Simulation summary

zinc-blende ZnTe; SCAN+rVV10; cell volume per atom: 27.8 Å^3/atom; vs observed: volume 28.22 Å³/atom (diffraction)
ordered Cd₀.₂₅Zn₀.₇₅S in #115, on the lattice of CdZn3Se4; DFT-HSE06; calculated Eg (direct): 2.273 eV; vs observed: Cd0.25Zn0.75S (alloy, P63mc): band gap 3.2 eV (film, optical absorption)
Li-Ti-Pd-Al compound LiTiPdAl in #216; DFT-PBEsol; static dielectric constant: 32.2
In₆PSb₅ in #21; DFT-r2SCAN; cell volume per atom: 33.4 Å^3/atom